PbSn9 (space group C2) (at a pressure of 2 GPa) was studied in PBE+D3(BJ), where its D(EF) equals 0.430 states/eV per atom. Within GGA-PBE, TlInNP (space group R3m) (at a pressure of 6 GPa) is found to have a D(EF) of 0.185 states/eV per atom. PtPdGeSi (space group Pmn21) (on the lattice of PtNiGeSi) was studied in r²SCAN+rVV10, where its D(EF) equals 0.221 states/eV per atom. Heusler MgNi2In (space group Fm-3m) was studied in GGA-PBE, where its D(EF) equals 0.596 states/eV per atom and its average vF equals 5.913 10⁵ m/s. Within WC, body-centered cubic germanium (space group Im-3m) (at a pressure of 0.5 GPa) is found to have a D(EF) of 0.492 states/eV per atom, an average vF of 16.18 10⁵ m/s, a C11 of 57.81 GPa, a C12 of 85.96 GPa and a C44 of 21.07 GPa. molybdenum phosphide (space group P63/mmc) was studied in r²SCAN (remark: doubtful), where its D(EF) equals 0.437 states/eV per atom. Ge2ScGaTe5 (space group P3m1) was studied in r²SCAN, where its D(EF) equals 0.386 states/eV per atom. Within LDA, AlGaSe2Te (space group R3m) is found to have a D(EF) of 0.262 states/eV per atom. 1T-TiSSe (space group P3m1) was studied in TPSS, where its D(EF) equals 0.185 states/eV per atom and its average vF equals 2.866 10⁵ m/s. Within r²SCAN, Zr2CN (space group P4/mmm) (+2.25% uniaxial strain parallel to [100]) is found to have a D(EF) of 0.235 states/eV per atom, an average vF of 8.350 10⁵ m/s, a strain energy per atom of 8.064 meV/atom and a uniaxial stress (+ tensile, − compressive) of 9.133 GPa. WSbI (space group P-6m2) was studied in GGA-PBEsol, where its D(EF) equals 0.872 states/eV per atom. Within rSCAN, ordered Ba0.5Sr0.5TaO3 (space group P4/mmm) (remark: doubtful: the k-mesh, or the interpolation on it, may be too coarse) is found to have a D(EF) of 0.240 states/eV per atom. Mn2FePd (space group P4/mmm) was studied in GGA-PBEsol, where its D(EF) equals 0.723 states/eV per atom, its average vF equals 2.724 10⁵ m/s, its spin polarisation near the Fermi level equals 53.18 % and its largest local magnetic moment (spin contribution) equals 3.030 μ_B. Within r²SCAN+SOC, TiNbGe2 (space group Amm2) (+1.5% biaxial strain in the (100) plane, other dimensions held) is found to have a D(EF) of 0.438 states/eV per atom and an average vF of 5.897 10⁵ m/s. ReTe2 (space group P63/mmc) was studied in LDA, where its D(EF) equals 0.915 states/eV per atom and its ΔE relative to R3m equals -0.74 meV/atom. NaCl-type scandium phosphide was studied in GGA-PBEsol, where its D(EF) equals 0.129 states/eV per atom, its shear modulus (VRH average) equals 66.26 GPa, its modulus of elasticity (Hill average) equals 164.1 GPa, its C11 equals 241.6 GPa, its C12 equals 35.86 GPa and its C44 equals 48.99 GPa. Measurements on Nd2CuO4 (I4/mmm) find an ordered moment of 1.3 μB (for Nd, 0.4 K, neutron diffraction). T′-phase neodymium cuprate was studied in GGA-PBE, where its D(EF) equals 1.624 states/eV per atom, its spin polarisation near the Fermi level equals 94.98 % and its largest local magnetic moment (spin contribution) equals 2.783 μ_B. Within GGA-PBE, an ultrathin sheet of CuZn2I6 (fixed CuNi2I6 cell) (remark: doubtful) is found to have a D(EF) of 0.302 states/eV per atom, a spin polarisation near the Fermi level of -56.62 % and a largest local magnetic moment (spin contribution) of 0.227 μ_B. Within TPSS, GaAlNP (space group Pmm2) (-0.5% uniaxial strain parallel to [100]) is found to have a D(EF) of 0.037 states/eV per atom. Within r²SCAN, Nb2SeC (space group Imm2) (on the lattice of Nb2SC) is found to have a D(EF) of 0.170 states/eV per atom and an average vF of 4.410 10⁵ m/s. Within GGA-PBEsol, antiperovskite Sc3InN is found to have a D(EF) of 0.457 states/eV per atom, a shear modulus (VRH average) of 88.97 GPa, a modulus of elasticity (Hill average) of 212.2 GPa, a C11 of 234.3 GPa, a C12 of 55.45 GPa and a C44 of 88.66 GPa. tetragonal molybdenum dioxide was studied in r²SCAN, where its D(EF) equals 0.181 states/eV per atom, its spin polarisation near the Fermi level equals 100 % and its largest local magnetic moment (spin contribution) equals 1.160 μ_B. Within SCAN, CdGeS2 (space group I4/mcm) (+2.25% uniaxial strain parallel to [001]) is found to have a D(EF) of 0.361 states/eV per atom. Within GGA-PBEsol, In4Sb3I3 (space group P2/m) is found to have a D(EF) of 0.334 states/eV per atom.